DFT results

DFT-r2SCAN run on MgIn2Ga (space group Cmc21) finished: density ρ = 5.88 g cm⁻³, energy above the convex hull of competing phases = 72 meV atom⁻¹, crystal binding energy relative to isolated atoms = 2.37 eV/atom, electronic density of states at the Fermi level N(EF) = 0.35 per eV per atom
the learned potential PET-MAD, at its own relaxed structure and not DFT's run on GaO (space group Pnnm) finished: MLIP-relaxed volume = 15.09 Å^3/atom, E_f (MLIP energies, MLIP-relaxed geometries) = -1.707 eV/atom, ML-potential decomposition energy (negative if stable, all structures relaxed with the same potential) = 38 meV atom⁻¹
HSE06+D3 run on FeBr2 (space group Pnnm) finished: largest site-resolved magnetic moment = 3.60 μ_B, spontaneous magnetization = 0.00 T, energetic preference for ferromagnetism over the lowest-lying alternative ordering = -45 meV per magnetic atom [measured: FeBr2 (P-3m1): ordered moment 3.9 μB (for Fe), saturation moment per atom 1.416 μB (in a saturating field, 4.2 K, magnetization above the metamagnetic transition at 3.15 T)]
diffusion Monte Carlo on cohesion (with LDA's fixed nodes) run on Ca2TeBr2 (space group P-3m1) finished: DMC cohesive energy = 4.00 eV/atom